When ordered RbAuSe<sub>0.5</sub>Te<sub>0.5</sub> [Amm2, No. 38] is calculated with HSE06, the lattice parameter along the a axis is 7.385 angstrom, the unit-cell edge length b is 7.149 angstrom, the c-axis lattice parameter is 8.528 angstrom, the crystallographic density D<sub>x</sub> is 5.690 g/cm³, the avg. NN distance r<sub>NN</sub> is 2.844 angstrom and the separation of the closest pair of atoms is 2.436 angstrom. We ran r2SCAN on zinc at the molybdenum position in scheelite-type calcium molybdate (1 in 4) and found that its lattice parameter along the a axis is 5.260 angstrom, its c-axis lattice parameter is 11.52 angstrom, its average of the 4 shortest interatomic distances from the doping site is 1.933 angstrom and its relative variation of the volume per atom is 2.055 %. When silicon at the carbon position in HfZr<sub>2</sub>CN<sub>2</sub> [I4/mmm, No. 139] (1 in 5) is calculated with r2SCAN, the lattice parameter along the a axis is 3.287 angstrom, the c-axis lattice parameter is 14.02 angstrom, the average of the 6 shortest interatomic distances from the doping site is 2.456 angstrom and the relative variation of the volume per atom is 3.283 %. When SrS3 [Aea2] is calculated with r2SCAN, the lattice parameter along the a axis is 6.923 angstrom, the unit-cell edge length b is 8.128 angstrom, the c-axis lattice parameter is 7.165 angstrom, the crystallographic density D<sub>x</sub> is 3.028 g/cm³, the avg. NN distance r<sub>NN</sub> is 2.305 angstrom and the average S nearest-neighbor distance is 2.072 angstrom. When Na substituting for Li in LiNb3O8 [Cm] (1 in 4) is calculated with r2SCAN, the lattice parameter along the a axis is 13.04 angstrom, the unit-cell edge length b is 3.834 angstrom, the c-axis lattice parameter is 6.785 angstrom, the average of the 4 shortest interatomic distances from the doping site is 2.247 angstrom and the relative variation of the volume per atom is 1.322 %. We ran PBEsol on erbium at the aluminum position in AlN (aluminum nitride) [Fm-3m, No. 225] (12.5% Er) and found that its lattice parameter along the a axis is 4.170 angstrom, its average of the 6 shortest interatomic distances from the doping site is 2.197 angstrom and its relative variation of the volume per atom is 9.556 %. We ran PBEsol on ordered In<sub>0.5</sub>Ga<sub>0.5</sub>S<sub>0.5</sub>Te<sub>0.5</sub> [Pm, No. 6] and found that its lattice parameter along the a axis is 4.826 angstrom, its unit-cell edge length b is 4.044 angstrom and its c-axis lattice parameter is 10.60 angstrom. When TiTa<sub>2</sub>Mo<sub>5</sub> [I4/mmm, No. 139] is calculated with r2SCAN, the lattice parameter along the a axis is 6.372 angstrom, the c-axis lattice parameter is 6.377 angstrom, the crystallographic density D<sub>x</sub> is 11.41 g/cm³, the avg. NN distance r<sub>NN</sub> is 2.760 angstrom and the average distance from Ta to its 8 nearest neighbors is 2.760 angstrom. When SrPtPdO<sub>6</sub> [P312, No. 149] is calculated with r2SCAN, the lattice parameter along the a axis is 5.207 angstrom, the c-axis lattice parameter is 5.348 angstrom, the crystallographic density D<sub>x</sub> is 6.415 g/cm³, the avg. NN distance r<sub>NN</sub> is 2.020 angstrom and the separation of the closest pair of atoms is 1.956 angstrom. We ran r2SCAN on gallium at the silicon position (site 4 of 6) in Si<sub>8</sub>CGe<sub>7</sub> [Pmm2, No. 25] (1 in 16) and found that its lattice parameter along the a axis is 3.817 angstrom, its unit-cell edge length b is 7.666 angstrom, its c-axis lattice parameter is 10.81 angstrom, its average of the 4 shortest interatomic distances from the doping site is 2.374 angstrom and its relative variation of the volume per atom is 0.313 %. We ran PBEsol on niobium at the tantalum position in ScTa<sub>2</sub>Fe<sub>9</sub> [C2/m, No. 12] (1 in 6) and found that its lattice parameter along the a axis is 8.196 angstrom, its unit-cell edge length b is 4.732 angstrom, its c-axis lattice parameter is 8.142 angstrom, its average of the 16 shortest interatomic distances from the doping site is 2.825 angstrom and its relative variation of the volume per atom is 0.003 %. When zinc at the silver position in Rb<sub>5</sub>AgO<sub>2</sub>Te [P4/mmm, No. 123] (1 in 4) is calculated with r2SCAN, the lattice parameter along the a axis is 5.673 angstrom, the c-axis lattice parameter is 9.581 angstrom, the average of the 2 shortest interatomic distances from the doping site is 1.759 angstrom and the relative variation of the volume per atom is 0.391 %. We ran PBEsol on magnesium at the manganese position in MnPd<sub>2</sub>Au [P4/mmm, No. 123] (12.5% Mg) and found that its lattice parameter along the a axis is 3.954 angstrom, its c-axis lattice parameter is 3.830 angstrom, its average of the 12 shortest interatomic distances from the doping site is 2.787 angstrom and its relative variation of the volume per atom is 0.415 %. When CaC<sub>2</sub>N<sub>2</sub>S<sub>2</sub> [C2/c, No. 15] is calculated with r2SCAN, the lattice parameter along the a axis is 9.755 angstrom, the unit-cell edge length b is 6.403 angstrom, the c-axis lattice parameter is 7.760 angstrom, the crystallographic density D<sub>x</sub> is 2.141 g/cm³, the avg. NN distance r<sub>NN</sub> is 1.498 angstrom and the conventional unit-cell parameter β is 90.36 °. When it is measured, a = 9.617, b = 6.424, c = 7.872 Å (single crystal, single-crystal diffraction, on the paper's own axes). When Co<sub>2</sub>PtNiAl<sub>2</sub> [P4mm, No. 99] is calculated with r2SCAN, the lattice parameter along the a axis is 2.809 angstrom, the c-axis lattice parameter is 9.145 angstrom, the crystallographic density D<sub>x</sub> is 9.795 g/cm³, the avg. NN distance r<sub>NN</sub> is 2.463 angstrom and the separation of the closest pair of atoms is 2.413 angstrom. When TiNi<sub>4</sub>P<sub>2</sub> [P4<sub>2</sub>/mnm, No. 136] is calculated with r2SCAN, the lattice parameter along the a axis is 6.776 angstrom, the c-axis lattice parameter is 3.513 angstrom, the crystallographic density D<sub>x</sub> is 7.096 g/cm³, the avg. NN distance r<sub>NN</sub> is 2.253 angstrom and the separation of the closest pair of atoms is 2.184 angstrom. We ran r2SCAN on sodium at the tungsten position (11-fold site) in WAl<sub>4</sub> [Cm, No. 8] (1 in 6) and found that its lattice parameter along the a axis is 5.293 angstrom, its unit-cell edge length b is 17.82 angstrom, its c-axis lattice parameter is 5.225 angstrom, its average of the 11 shortest interatomic distances from the doping site is 2.891 angstrom and its relative variation of the volume per atom is 2.451 %. When silicon at the germanium position in ordered BeSn<sub>0.5</sub>Ge<sub>0.5</sub>P<sub>2</sub> [I-4, No. 82] (1 in 4) is calculated with HSE06, the lattice parameter along the a axis is 5.270 angstrom, the c-axis lattice parameter is 10.59 angstrom, the average of the 4 shortest interatomic distances from the doping site is 2.274 angstrom and the relative variation of the volume per atom is -0.602 %. We ran HSE06 on ordered Ge<sub>0.2</sub>Si<sub>0.8</sub>O<sub>2</sub> [F222, No. 22] and found that its lattice parameter along the a axis is 7.194 angstrom and its c-axis lattice parameter is 12.54 angstrom. We ran r2SCAN on nitrogen at the boron position (site 2 of 5) in MgB<sub>7</sub> (magnesium heptaboride) [C2/m, No. 12] (1 in 56) and found that its lattice parameter along the a axis is 10.00 angstrom, its unit-cell edge length b is 10.56 angstrom, its c-axis lattice parameter is 5.889 angstrom, its average of the 3 shortest interatomic distances from the doping site is 1.563 angstrom and its relative variation of the volume per atom is -0.125 %. When N substituting for O in Hg5O4Cl2 [Ibam] (1 in 16) is calculated with HSE06, the lattice parameter along the a axis is 6.224 angstrom, the unit-cell edge length b is 11.96 angstrom, the c-axis lattice parameter is 11.70 angstrom, the average of the 3 shortest interatomic distances from the doping site is 2.064 angstrom and the relative variation of the volume per atom is 0.924 %. We ran HSE06 on P substituting for N in Th2NAsO [P3m1] (1 in 6) and found that its lattice parameter along the a axis is 4.092 angstrom, its c-axis lattice parameter is 7.015 angstrom, its average of the 4 shortest interatomic distances from the doping site is 2.695 angstrom and its relative variation of the volume per atom is 3.125 %. When bismuth at the sulfur position in PdPt<sub>3</sub>S<sub>4</sub> [P4<sub>2</sub>/m, No. 84] (1 in 16) is calculated with r2SCAN, the lattice parameter along the a axis is 6.502 angstrom, the c-axis lattice parameter is 6.692 angstrom, the average of the 4 shortest interatomic distances from the doping site is 2.602 angstrom and the relative variation of the volume per atom is 3.046 %. We ran r2SCAN on phosphorus at the oxygen position in SrZnO<sub>2</sub> (strontium zinc oxide) [P3<sub>1</sub>21, No. 152] (1 in 18) and found that its lattice parameter along the a axis is 5.695 angstrom, its c-axis lattice parameter is 6.532 angstrom, its average of the 2 shortest interatomic distances from the doping site is 2.316 angstrom and its relative variation of the volume per atom is 2.055 %.